Lu3NiAl3Ge2 [P-62m] (fixed Y3NiAl3Ge2 cell) was studied in r2SCAN-L, where its D(E) averaged from about 0.2 eV below to about 0.2 eV above E_F equals 0.466 states/eV per atom.
C3H5N9 [P-1] (-2% equibiaxial strain in (001)) was studied in PET-OMat-S+D3(BJ) (machine-learned potential), where its mean atomic volume equals 9.6 A^3/atom. Experiment gives unstrained C3H5N9 (P-1) a volume of 9.92 Å³/atom (150 K, diffraction).